First-principles data

HISS run on YAg2Al(110) (Fm-3m, No. 225), slab thickness = 9.5 Å finished: density of states within about 0.2 eV of the Fermi energy = 0.428 states/eV per atom
r2SCAN+SOC run on PtBi2Se (R-3m) finished: density of states within about 0.4 eV of the Fermi energy = 0.495 states/eV per atom
PBEsol run on HfPd2In (P4/mmm, No. 123), In(Pd)[0], vs. pure elements, 32 atoms/cell finished: ΔEf = 1.52 eV
SevenNet-l3i5 (machine-learned potential) run on La2PdNi3As4 (P-4m2, No. 115), As(Ni)[0] (4-fold site), vs. pure elements, 30 atoms/cell finished: ΔEf = 1.04 eV
LDA run on D022 Al3Ta, Bi incorporated on the Al sublattice (site 1 of 2), 1 out of 27 finished: density of states within about 0.4 eV of the Fermi energy = 0.286 states/eV per atom
HSE06 run on Sn4Ge11Si (P3m1, No. 156), V(Sn)[0] (site 2 of 4), vs. pure elements, 48 atoms/cell (remark: doubtful: it includes the strain energy of another functional's geometry) finished: ΔEf = 0.02 eV
PBEsol run on oP10-CrB4 finished: density of states within about 0.2 eV of the Fermi energy = 0.084 states/eV per atom
LDA run on HfTi2S6 (C2/m, No. 12) finished: ΔEf = -1.54 eV per atom
PBEsol run on PdSe2, (11-20) thin film, approximately 8 Å thick, with Pt on the outermost Pd sites finished: mean nearest-neighbour (NN) spacing = 2.462 Å, distance between the outermost atomic planes = 5.925 Å, minimum distance d_min from a substitution site to any atom in the rest of the slab = 2.430 Å
r2SCAN run on Ca5Pb3(10-11) (P6_3/mcm, No. 193), slab thickness = 7.8 Å finished: density of states within about 0.2 eV of the Fermi energy = 0.641 states/eV per atom
optB88-vdW run on NbO (Pm-3m, No. 221) finished: density of states within about 0.4 eV of the Fermi energy = 0.413 states/eV per atom
HSE06+D3(BJ) run on V2O5 (P2_1/c, No. 14), nanosheet, 1L finished: calculated direct gap Eg,dir = 3.986 eV; vs experimental value: bulk V2O5 (Pmmn): smallest direct gap = 2.3 eV (powder, diffuse reflectance)
r2SCAN run on La3RhNi2Sn3(10-10) (P-62m, No. 189), slab thickness = 12.8 Å finished: workfunction = 2.67 eV
vdW-DF2 run on RuPdGaAl (F-43m, No. 216), Ni(Al), 12.5% Ni-doped finished: density of states within about 0.4 eV of the Fermi energy = 0.496 states/eV per atom
LDA run on CoGe2(100) (C2/m, No. 12), slab thickness = 7.2 Å (remark: doubtful: it includes the strain energy of another functional's geometry) finished: surface formation energy = 1.36 J m⁻²
HSE06 run on CuAl2-type FeSn2, Nb(Fe), site fraction 1/8 (remark: not the ground state) finished: density of states within about 0.4 eV of the Fermi energy = 0.332 states/eV per atom, spin polarization near the Fermi level = 1.34 %, net μ_spin per cell = 16.89 μB, largest local spin magnetic moment μ_spin = 2.933 μB
AM05 run on TiNb2Ru3 (P-3m1), (11-20) surface, 6.6 Å film (remark: doubtful: it includes the strain energy of another functional's geometry) finished: surface formation energy = 2.45 J m⁻²
LDA run on Mg2La8In (C2/m), (001) surface, 15.2 Å film finished: density of states within about 0.2 eV of the Fermi energy = 1.161 states/eV per atom
PET-MAD-S 1.6 (machine-learned potential) run on Ti3Bi (Pm-3n, No. 223), Si(Bi), site fraction 1/8 finished: substitution energy E_sub = -1.06 eV
HSE06 run on CdSnPAs (P1, No. 1), S(P), site fraction 1/10 finished: calculated largest energy gap near the Fermi level = 0.558 eV, calculated energy of the lowest unoccupied state relative to the highest occupied state = 0.000 eV
r2SCAN run on IrAl3 (P6_3/mmc, No. 194), Co(Ir), 25% Co-doped finished: density of states within about 0.4 eV of the Fermi energy = 0.200 states/eV per atom
r2SCAN run on IrPt2Ni3Al6 (P4mm) finished: unit-cell parameter a = 2.909 Å, unit-cell parameter c = 18.35 Å
PET-OMat-S (machine-learned potential) run on Sn3Ge2SiC2 (Pm, No. 6) (remark: doubtful: the cell and its end members may not have kept one structure) finished: ΔH_mix relative to Ge5SiC2 (Pm) and Sn5SiC2 (Pm) = 51.97 meV atom⁻¹
r2SCAN run on RuOs2Pd4 (C2/m) finished: theoretical density = 14.93 g/cm3, mean nearest-neighbour (NN) spacing = 2.625 Å, unit-cell parameter a = 8.733 Å, cell parameter along the b axis = 3.816 Å, unit-cell parameter c = 6.113 Å, conventional unit cell angle β = 97.84 °